Simulation summary

| compound | space group | method | modulus of rigidity (G) [GPa] | tensile modulus [GPa] | measured |
|---|---|---|---|---|---|
| MnLu$_{4}$S$_{7}$ | Cm | DFT (r2SCAN) | 43 | 109 | - |
| In$_{2}$PdLa | Cmcm | DFT (r2SCAN) | 25 | 67 | - |
| NiMg$_{4}$La | Pmma | DFT (r2SCAN) | 18 | 48 | - |
| Ti$_{9}$O$_{2}$N$_{4}$ | P$\bar{3}$c1 | DFT (r2SCAN) | 139 | 347 | - |
| La4Al3O10 | I4/mmm | r2SCAN+rVV10 | 115 | 290 | - |
| Zr$_{4}$C$_{3}$ | C2/m | DFT (PBEsol) | 116 | 287 | - |
| Ti3Pd4 | I4/mmm | DFT (r2SCAN) | 36 | 102 | - |
| InCd$_{2}$LiSe$_{4}$ | Pmn2$_{1}$ | DFT (r2SCAN) | 15 | 39 | - |
| In$_{2}$ZnTe$_{4}$ | I$\bar{4}$ | DFT (r2SCAN) | 17 | 42 | - |
| Rb6SBr4 | R-3c | r2SCAN+rVV10 | 6 | 16 | - |
| Hf2MoPd | Fm-3m | DFT (r2SCAN) | 77 | 201 | - |
| Pt$_{2}$La$_{6}$N | P2$_{1}$/c | DFT (r2SCAN) | 17 | 45 | - |
| Sn$_{4}$SbTe$_{3}$ | I4/mmm | r2SCAN+rVV10 | 24 | 62 | - |
| Al$_{5}$Ir$_{3}$ | C2/c | DFT (r2SCAN) | 70 | 185 | - |
| HfY$_{3}$O$_{6}$ | P2$_{1}$/m | DFT (r2SCAN) | 54 | 146 | - |
| Ca3MgTe4 | Cmmm | DFT (r2SCAN) | 27 | 66 | - |
| T2-V$_{5}$SiB$_{2}$ | - | DFT (r2SCAN) | 187 | 445 | - |
| ZrSrGe$_{2}$O$_{7}$ | C2 | DFT (r2SCAN) | 52 | 136 | - |
| In$_{3}$Os | P4$_{2}$/mnm | r2SCAN+rVV10 | 61 | 154 | - |
| AlMoB MAB phase | - | r2SCAN+rVV10 | 157 | 384 | shear modulus = 151.2 GPa (layered orthorhombic AlMoB, ceramic, 300 K, resonant ultrasound spectroscopy), Young's modulus = 372.9 GPa (layered orthorhombic AlMoB, ceramic, 300 K, resonant ultrasound spectroscopy) |
| CrBiCaO$_{5}$ | Pbca | DFT (r2SCAN) | 37 | 94 | - |
| Zn$_{2}$GeO$_{4}$ | Pnma | r2SCAN+rVV10 | 30 | 78 | - |
| PbNiY | P6$_{3}$mc | DFT (r2SCAN) | 36 | 95 | - |
| PdV$_{20}$Si$_{4}$C$_{7}$ | Cmm2 | DFT (r2SCAN) | 149 | 371 | - |
| Ir$_{5}$CoSc$_{2}$B$_{2}$ | P4/mbm | DFT (r2SCAN) | 113 | 294 | - |
| α-MnB$_{2}$O$_{4}$ | - | r2SCAN+U | 102 | 257 | - |
| CoO$_{2}$ | Pnnm | r2SCAN+U | 152 | 378 | - |
| Zr3BiO | Cmcm | DFT (r2SCAN) | 30 | 82 | - |
| MnLaCaSbO$_{6}$ | Pc | r2SCAN+U | 64 | 168 | - |
| Ti$_{4}$O | R$\bar{3}$ | DFT (r2SCAN) | 71 | 185 | - |
| ErPSe$_{4}$ | P$\bar{1}$ | r2SCAN+D4 | 11 | 29 | - |
| Nb2Te | P4/nmm | r2SCAN+rVV10 | 36 | 93 | - |